Computed values

[DFT-PBE] fcc zirconium: volume per atom = 23.1 Å³ per atom [measured: Zr (Im-3m): volume 23.72 Å³/atom (diffraction)]